Compound	Space group	Case	experimental value	Method	Remark	Result
CaZn2AsSb	P3m1	-	-	MACE-MPA-0 (machine-learned potential)	-	elastic constant C44 15.85 GPa; Poisson's ratio (Hill average) 0.311; longitudinal speed of sound in a polycrystal 3.865 km/s; transverse speed of sound in a polycrystal 2.023 km/s; elastic Debye temperature 234.0 K
chalcopyrite MgSiAs2	I-42d	-	band gap 1.83 eV	WC	-	calculated widest gap near the Fermi level 1.102 eV; calculated gap between filled and empty levels 1.102 eV
ilmenite-type cobalt metatitanate	-	-	a = 5.06, c = 13.892 Å (single crystal, 100 K, single-crystal X-ray diffraction), density 4.986 g/cm³ (X-ray)	PBEsol	-	lattice constant a 4.986 Å; lattice constant c 13.80 Å; density 5.189 g/cm³; mean distance to the nearest neighbour 1.902 Å; mean distance from Co to its 6 nearest neighbours 2.054 Å
Cd3Al2SnO8	Cm	neutral point defect V(Al) (site 2 of 2), relative to the pure elements, supercell of 28 atoms	-	PBEsol	-	defect formation energy 11.5 eV
calcium diantimonide	P21/m	(010) facet, slab thickness = 4.3 Å	-	PBE	-	work function 4.1 eV
polar orthorhombic hafnium dioxide	Pca21	(100) facet, slab thickness = 7.8 Å	HfO2 (phase not stated): electron affinity 2.7 eV	HSE06@PBE	-	electron affinity 2.5 eV
manganese monosulfide	Fm-3m	-	ordered moment 4.54 μB (for Mn, at 4.2 K, by neutron diffraction)	LDA (VWN)	not the ground state	density of states within about 0.2 eV of the Fermi level 0.701 states/eV per atom; mean Fermi velocity 5.472 10⁵ m/s; spin polarisation near the Fermi level -25.72 %; largest spin moment on one atom 3.637 μB
HfZrTiN3	P3m1	-	-	r²SCAN	-	lattice constant a 3.158 Å; lattice constant c 7.692 Å